Computed values

crystal	space group	measured	functional	volume [Å³ per atom]
IrAg2NaCl8	No. 10	-	r2SCAN+rVV10	23
Hf4N3	No. 160	-	DFT-r2SCAN	13
Ca3Ag6Sn5	Immm	-	DFT-r2SCAN	23
C8H5F3N2O	P-1	volume 10.94 Å³/atom (295 K, diffraction)	r2SCAN+rVV10	10
U3MgK4N8	No. 166	-	DFT-r2SCAN	16
GaGeTe3	No. 36	-	r2SCAN+rVV10	30
NiMgBr4	No. 166	-	r2SCAN+U+rVV10	25
NH4HCO2	Pc	-	r2SCAN+rVV10	8
Ga4Ru4Ba3	No. 217	-	DFT-r2SCAN	23
Pt6MnTi	No. 123	-	DFT-r2SCAN	15
Ca3MgIn12	P4/mmm	-	DFT-r2SCAN	25
PdCa2Ge2	No. 12	-	DFT-r2SCAN	22
K3HSe2O8	C2/c	volume 15.53 Å³/atom (diffraction)	DFT-r2SCAN	15
Pt5NiTe12	No. 12	-	r2SCAN+rVV10	26
InKP2O7	No. 14	volume 14.16 Å³/atom (293 K, diffraction)	DFT-r2SCAN	14
bcc Ag	-	Ag (Fm-3m): volume 16.87 Å³/atom (diffraction)	DFT-r2SCAN	17
ZnAuLa	No. 62	-	DFT-r2SCAN	23
BaCa4Rh2	Ima2	-	DFT-r2SCAN	32
Y3Te2S2	No. 12	-	r2SCAN+rVV10	28
Ba3P2O2S6	No. 164	-	r2SCAN+rVV10	24
MnBiO4	No. 109	-	r2SCAN+U	12
CoAg3F6	No. 71	-	r2SCAN+U	14
CaSrCs2I6	No. 225	-	r2SCAN+rVV10	48
Au5Mg4Sr	No. 123	-	DFT-r2SCAN	19
PdTe2	Cmce	PdTe2 (P-3m1): volume 23.90 Å³/atom (113 K, diffraction)	r2SCAN+rVV10	26
RhY4SeS2	No. 10	-	DFT-r2SCAN	23
Ni2MgAs	No. 63	-	DFT-r2SCAN	14
GaHf4P	No. 124	-	DFT-r2SCAN	19
AgPtLa	No. 51	-	DFT-r2SCAN	24
ErSi2	P6/mmm	-	DFT-r2SCAN	18
FeOF	No. 88	-	r2SCAN+U	11
Bi2GaAlO6	P21/c	-	DFT-r2SCAN	11